DFT results

crystal & symmetry & case & experimental value & method & remark & result \\
\hline
triclinic LiCuHPS4 & P1 & - & - & LDA & doubtful & conduction-band effective mass 0.70 m₀ \\
orthorhombic NbVNi & Amm2 & Zr_V defect (site 1 of 3), sublattice concentration 1/12 & - & r²SCAN & - & unit-cell parameter a 8.091 Å; lattice parameter b 4.903 Å; lattice parameter c 8.515 Å; ⟨dNN⟩ (dopant site, 6-fold coordination) 2.561 Å; change in average atomic volume 1.724 % \\
monoclinic Ag4Al3(010) surface & Cm & 5.9-Å-thick slab & - & HISS & - & electronic DOS in a window of about ±0.2 eV centered on the Fermi energy 0.291 states/eV per atom \\
triclinic Cd3Zn4Te7 & P1 & Bi_Te defect (site 3 of 7), sublattice concentration 1/14 & - & r²SCAN & - & unit-cell parameter a 4.390 Å; lattice parameter b 7.712 Å; lattice parameter c 13.61 Å; ⟨dNN⟩ (dopant site, 4-fold coordination) 2.800 Å; change in average atomic volume 0.297 % \\
rhombohedral CsBiSSe & R3m & - & - & TASK & doubtful & hole effective mass (harmonic mean over directions) 0.940 m₀ \\
T′-La2CuO4 & I4/mmm & V substituting for Cu, 1 in 5 & - & r²SCAN & - & unit-cell parameter a 4.043 Å; lattice parameter c 12.49 Å; ⟨dNN⟩ (dopant site, 4-fold coordination) 1.830 Å; change in average atomic volume 1.532 % \\
tavorite LiFeSO4F & - & - & - & SOGGA & - & maximum spin magnetic moment on a single atom 3.597 μ_B \\
orthorhombic AlAsO4 (aluminium arsenate) & Cmmm & - & AlAsO4 (P3121): volume = 13.68 Å³/atom (diffraction) & MACE-MPA-0 (machine-learned potential) & - & mean atomic volume 9.3 Å^3/atom \\
tetragonal Hf4PdGa & P4/mcc & Ag_Pd defect, sublattice concentration 1/4 & - & GGA-PBEsol & - & electronic DOS in a window of about ±0.4 eV centered on the Fermi energy 1.050 states/eV per atom \\
trigonal W3ReS7Se & P3m1 & - & - & HSE06+D3(BJ) & - & electronic DOS in a window of about ±0.4 eV centered on the Fermi energy 0.153 states/eV per atom \\
Cu2NiAsS4 & I-42m & (100) surface, 10.4 Å film & - & HISS & doubtful & theoretical direct band gap 0.421 eV \\
tetragonal Zr3Ni4Bi2Sb2 & I-42m & - & - & r²SCAN & - & conduction-band effective mass 0.52 m₀ \\
tetragonal Zr3Cu5 & P4/mmm & - & - & r²SCAN & - & theoretical bandgap 0.00 eV \\
tetragonal ScZrTaO6(100) surface & P42nm & 7.2-Å-thick slab & - & HISS+SOC & - & CBM depth below vacuum 3.57 eV \\
triclinic CsKScInO4 & P-1 & - & - & SevenNet-l3i5 (machine-learned potential) & - & bulk elastic modulus 84 GPa \\
trigonal Ga2Al2NP3 & P3m1 & P_Ga× defect (next to 1 N), 32-atom simulation cell, with respect to the elemental phases & - & rSCAN & doubtful: it includes the strain energy of another functional's geometry & formation energy 2.40 eV \\
hexagonal TaCu2(11-20) surface & P6/mmm & 4.2-Å-thick slab & - & HSE & - & electronic DOS in a window of about ±0.2 eV centered on the Fermi energy 0.855 states/eV per atom \\
ZrCoPt2 & I4/mmm & (100) surface, 5.8 Å film & - & r²SCAN & - & average distance from each atom to its closest neighbor 2.761 Å; slab thickness d between the centres of the outermost atoms 4.146 Å; smallest interatomic separation 2.742 Å \\
triclinic Au8ZnAl2(001) surface & P-1 & 6.6-Å-thick slab & - & SOGGA & - & electronic DOS in a window of about ±0.2 eV centered on the Fermi energy 0.325 states/eV per atom \\
orthorhombic SrCd2 & Imma & - & - & r²SCAN+D3(BJ)-ATM & - & electronic DOS in a window of about ±0.2 eV centered on the Fermi energy 0.625 states/eV per atom \\
monoclinic W4Mo3(110) surface & C2/m & 13.0-Å-thick slab & - & r²SCAN & - & work function 4.54 eV \\
monoclinic YCuW2O8 & P2/c & Mn_Cu defect, sublattice concentration 1/4 & - & r²SCAN+rVV10 & - & total magnetic moment per cell 4 μ_B; maximum spin magnetic moment on a single atom 4.239 μ_B \\
ThCr2Si2-type BaRh2As2 & I4/mmm & Ru substituting for Rh, 25% Ru & - & GGA-PBEsol & - & electronic DOS in a window of about ±0.4 eV centered on the Fermi energy 0.549 states/eV per atom \\
rhombohedral LaGaO3 & R-3c & Eu substituting for La, 25% Eu & - & LDA & - & total magnetic moment per cell 6 μ_B; maximum spin magnetic moment on a single atom 6.127 μ_B \\
orthorhombic Pt3Ge2 & Cmcm & Zr_Pt defect (10-fold site), sublattice concentration 1/18 & - & r²SCAN & - & electronic DOS in a window of about ±0.4 eV centered on the Fermi energy 0.360 states/eV per atom \\
tetragonal MgZr4Cu(110) surface & P4/mmm & 8.8-Å-thick slab & - & MACE-MPA-0 (machine-learned potential) & - & surface energy 1.42 J/m² \\
tetragonal Cu2InFeSe4(100) surface & I-42m & 14.1-Å-thick slab & - & GGA-PBEsol & - & work function 4.71 eV \\
orthorhombic InGa4Sb5 & Imm2 & - & - & HSE & doubtful: it includes the strain energy of another functional's geometry & heat of formation -0.24 eV atom⁻¹ \\
PdNi2Ge2Si & P4mm & - & - & HSE & - & theoretical bandgap 0.00 eV \\
stannite silver zinc tin sulfide & - & - & - & LDA & - & theoretical HOMO-LUMO energy gap ΔEHL 0.139 eV \\
tetragonal In4PAs2Sb & P-42m & As_P× defect, calculated in a cell of 32 atoms & - & PBE0-1/3 & - & theoretical widest gap in the density of states around EF 1.310 eV; theoretical HOMO-LUMO energy gap ΔEHL 1.310 eV \\
trigonal TlGeVCl6 & P312 & - & - & TASK & - & maximum spin magnetic moment on a single atom 2.160 μ_B \\